RPBE predicts that galena (PbS) [Fm-3m, no. 225] has an average volume per atom of 28 Å^3/atom. Measurements on it find a volume of 25.98 Å³/atom (200 K, diffraction).

DFT-PBEsol gives Pd [Fm-3m] an average volume per atom of 15 Å^3/atom. When Pd (Fm-3m) is measured, the volume is 14.75 Å³/atom (diffraction).

DFT-PBE gives CoFe [C2/m] (+4.5% uniaxial strain along [010]) an average volume per atom of 12 Å^3/atom. In experiments on unstrained CoFe (Pm-3m), the volume is 11.66 Å³/atom (diffraction).

DFT-PBE gives RhCu2Al6 [C2/m] (at 15 GPa) an average volume per atom of 15 Å^3/atom.

r2SCAN+D3(BJ) predicts that SrPbBr4 [P4/nmm] has an average volume per atom of 32 Å^3/atom.

SevenNet-0 (machine-learned potential) predicts that TaW2MoP4 [Pmm2] (+2% uniaxial strain along [100]) has an average volume per atom of 15 Å^3/atom.

DFT (LDA) predicts that K<sub>3</sub>Bi intermetallic [Fm-3m, no. 225] (at 2 GPa) has an average volume per atom of 33 Å^3/atom. When K3Bi (P63/mmc) at ambient pressure is measured, the volume is 45.17 Å³/atom (diffraction).

PET-OMAD-S (machine-learned potential) predicts that ordered RbBr<sub>0.75</sub>Cl<sub>0.25</sub> [Pm-3m, no. 221] has an average volume per atom of 39 Å^3/atom.

DFT-PBE gives GeSiN<sub>2</sub>O [Cm, no. 8] (-2% [100] uniaxial strain) an average volume per atom of 13 Å^3/atom.

DFT-PBEsol predicts that hafnium ruthenium silicide (HfRuSi) [P-62m, no. 189] has an average volume per atom of 15 Å^3/atom.

DFT-PBEsol predicts that ordered SrHf<sub>0.5</sub>Ti<sub>0.5</sub>O<sub>3</sub> [Amm2, no. 38] ((001)-plane biaxial strain: -0.8%) has an average volume per atom of 13 Å^3/atom.

MACE-MPA-0 (machine-learned potential) gives ordered In<sub>0.5</sub>Ga<sub>1.5</sub>O<sub>3</sub> [R-3, no. 148] (R-3 ordering, 12% unlike pairs) an average volume per atom of 11 Å^3/atom.

DFT-PBE gives barium platinum antimonide (BaPtSb) [P-6m2, no. 187] an average volume per atom of 30 Å^3/atom.

DFT-r2SCAN gives SnWO5 [Cc] (-2% uniaxial strain along [010]) an average volume per atom of 12 Å^3/atom.

rigid-ion Morse (force field) gives ordered SrZr<sub>0.5</sub>Ti<sub>0.5</sub>O<sub>3</sub> [Fm-3m, no. 225] (-3% [001] uniaxial strain) an average volume per atom of 13 Å^3/atom.

DFT-r2SCAN predicts that ordered Hf<sub>0.25</sub>Zr<sub>0.5</sub>Ti<sub>0.25</sub>Si [Pm, no. 6] has an average volume per atom of 17 Å^3/atom.

DFT-PBEsol gives cesium scandium chloride (Cs<sub>3</sub>ScCl<sub>6</sub>) [Fm-3m, no. 225] an average volume per atom of 36 Å^3/atom. Experiment gives Cs3ScCl6 (Fm-3m) a volume of 34.44 Å³/atom (293 K, diffraction).

PET-MAD-S 1.6 (machine-learned potential) gives hafnium molybdenum niobium nitride (HfMoNb<sub>2</sub>N<sub>4</sub>) [Pmm2, no. 25] an average volume per atom of 11 Å^3/atom.

DFT-PBE predicts that beryllium gold sulfide (BeAu<sub>4</sub>S<sub>6</sub>) [R-3m, no. 166] has an average volume per atom of 24 Å^3/atom.

PET-OMAD-S (machine-learned potential) gives Ag<sub>3</sub>CuAl<sub>8</sub> intermetallic [C222, no. 21] ((001)-plane biaxial strain: +1.6%) an average volume per atom of 17 Å^3/atom.

DFT-PBE gives Ti3Nb [Imm2] (-1% biaxial strain in the (100) plane) an average volume per atom of 17 Å^3/atom.

DFT (LDA) predicts that yttrium aluminum nitride (YAl<sub>2</sub>N<sub>3</sub>) [P3m1, no. 156] has an average volume per atom of 12 Å^3/atom.

DFT-PBE predicts that B<sub>2</sub>NP [R3m, no. 160] ((0001)-plane biaxial strain: +0.75%) has an average volume per atom of 9 Å^3/atom.

DFT-PBEsol predicts that indium gallium arsenide (In<sub>5</sub>GaAs<sub>6</sub>) [P-4m2, no. 115] has an average volume per atom of 27 Å^3/atom.

PET-OMat-S (machine-learned potential) gives lithium molybdenum oxide (Li<sub>4</sub>MoO<sub>4</sub>) [I4/m, no. 87] an average volume per atom of 11 Å^3/atom.

DFT-r2SCAN predicts that B2 RuNb has an average volume per atom of 16 Å^3/atom. When RuNb (Pm-3m) is measured, the volume is 16.14 Å³/atom (diffraction).

PET-OMat-S (machine-learned potential) predicts that ordered Hf<sub>0.5</sub>Zr<sub>0.5</sub>Se<sub>2</sub> [I-4m2, no. 119] ((001)-plane biaxial strain: +0.75%) has an average volume per atom of 27 Å^3/atom.

DFT-PBE gives InGaTe2 [I222] (-1.5% biaxial strain in the (001) plane) an average volume per atom of 31 Å^3/atom.

DFT-PBE predicts that hafnium tin oxide (HfSnO<sub>4</sub>) [Cmmm, no. 65] ((001)-plane biaxial strain: +1%) has an average volume per atom of 13 Å^3/atom.

PET-OMat-S (machine-learned potential) gives gallium scandium nitride (GaSc<sub>5</sub>N<sub>6</sub>) [P-6m2, no. 187] an average volume per atom of 13 Å^3/atom.

DFT-PBE gives rock-salt HfC an average volume per atom of 13 Å^3/atom.

Stillinger-Weber (force field) predicts that ordered Cd<sub>0.5</sub>Zn<sub>0.5</sub>Se<sub>0.5</sub>Te<sub>0.5</sub> [Pmm2, no. 25] ((100)-plane biaxial strain: -1.6%) has an average volume per atom of 28 Å^3/atom.